First-principles data

formula & space group & system & functional & remark & result & lab value \\
\hline
Ga5P2As2Sb & C2 & (100) surface, 13.4 Å film & DFT-r2SCAN & - & surface formation energy 1.09 J m-2 & - \\
Cs2KI3 & P-3m1 & (11-20) surface, 10.5 Å film & HSE12 & - & calculated direct gap E$_g$,dir 4.725 eV & - \\
tetragonal MgPt$_2$Al & I4/mmm & - & DFT-r2SCAN & - & formation enthalpy -0.99 eV/atom & - \\
triclinic niobium trisulfide & - & - & DFT-HSE06 & - & calculated maximum bandgap in the neighbourhood of the Fermi energy 1.092 eV; calculated gap between the highest occupied and lowest unoccupied levels 1.092 eV & band gap = 1.0 eV (photoconduction edge) \\
CsMnVCl6 & P312 & (11-20) surface, 9.5 Å film & DFT-r2SCAN & - & IP 6.13 eV & - \\
Zr4VC2N3 & Imm2 & - & DFT-PBEsol & - & DOS within ~0.4 eV of E$_F$ 0.395 states/eV per atom & - \\
perovskite manganese(II) titanate(100) surface & - & 10.6 Å slab & PBEsol+U & not the ground state; doubtful: it includes the strain energy of another functional's geometry & surface formation energy 1.39 J m-2 & - \\
Ni3Al2AgCu9 & Cm & - & EAM (force field) & - & bulk modulus 100 GPa & - \\
monoclinic Rb$_2$AcLaS$_4$ & P2/m & arsenic incorporated on the sulfur sublattice (As$_\text{S}$) (next to 2 Ac, 1 La and 3 Rb), 1/16 substitution & DFT-HSE06 & - & calculated maximum bandgap in the neighbourhood of the Fermi energy 1.520 eV; calculated gap between the highest occupied and lowest unoccupied levels 1.116 eV; total spin magnetic moment of the cell 1 μB; largest local spin magnetic moment μ$_{spin}$ 0.610 μB & - \\
rhombohedral Pt$_3$B$_2$ & R-3c & - & DFT-r2SCAN & - & DOS within ~0.4 eV of E$_F$ 0.145 states/eV per atom & - \\
Sr4In2Ga & R-3m & (10-11) surface, 9.5 Å film & DFT-r2SCAN & - & work function 2.74 eV & - \\
Ba2PdO3 & Immm & (001) surface, 19.8 Å film & DFT-r2SCAN & - & IP 2.39 eV & - \\
trigonal GaAl$_2$N$_2$P & P3m1 & carbon incorporated on the nitrogen sublattice (C$_\text{N}$) (site 1 of 4), doped with 25% carbon & DFT-PBEsol & - & DOS within ~0.4 eV of E$_F$ 0.137 states/eV per atom & - \\
trigonal Pt$_3$SeS$_3$Te$_2$ & P3m1 & neutral interstitial lithium (Li$_\text{i}$), 36-atom cell, μ$_i$ = μ$_i$(pure element) & DFT-r2SCAN & doubtful: it includes the strain energy of another functional's geometry & formation energy E$_f$ -0.83 eV & - \\
monoclinic aluminium niobate (AlNbO$_4$) & P2/c & (001) surface, 7.3 Å slab & HSE03 & - & IP 7.50 eV & - \\
Ni2AuSn & I4/mmm & - & DFT-PBEsol & - & cell volume per atom 14.2 Å³/atom & - \\
Ta$_2$AlC MAX phase & - & - & rVV10 & - & DOS within ~0.4 eV of E$_F$ 0.313 states/eV per atom & - \\
monoclinic Zr$_3$TiMo$_2$N$_6$(110) surface & C2/m & 8.9 Å slab & DFT-r2SCAN & - & DOS within ~0.2 eV of E$_F$ 0.310 states/eV per atom & - \\
Mn2Pd6Ag & C2/m & (001) surface, 7.8 Å film & DFT-r2SCAN & not the ground state & DOS within ~0.2 eV of E$_F$ 0.577 states/eV per atom; spin polarisation of the electronic states near the Fermi level -26.11 %; largest local spin magnetic moment μ$_{spin}$ 4.337 μB & - \\
hexagonal SmCuSi(11-20) surface & P6$_3$/mmc & 4.1 Å slab & LDA+U & - & DOS within ~0.2 eV of E$_F$ 1.071 states/eV per atom; spin polarisation of the electronic states near the Fermi level -8.11 %; largest local spin magnetic moment μ$_{spin}$ 5.857 μB & - \\
triclinic HfZr$_3$Se$_8$ & P1 & - & rev-vdW-DF2 & - & CBM effective mass 0.87 m_0 & - \\
orthorhombic Ir$_6$Fe$_3$Ni$_5$ & Amm2 & - & PET-OMat-S (machine-learned potential) & - & cell volume per atom 12.7 Å³/atom & - \\
orthorhombic TiCo(100) surface & Pnma & 10.4 Å slab & optB88-vdW & - & work function 3.06 eV & - \\
tetragonal gallium tantalate (GaTaO$_4$) & I4$_1$md & - & LAK & - & calculated maximum bandgap in the neighbourhood of the Fermi energy 3.206 eV; calculated gap between the highest occupied and lowest unoccupied levels 3.206 eV & GaTaO4 (P2/c): band gap = 4.61 eV (powder, diffuse reflectance) \\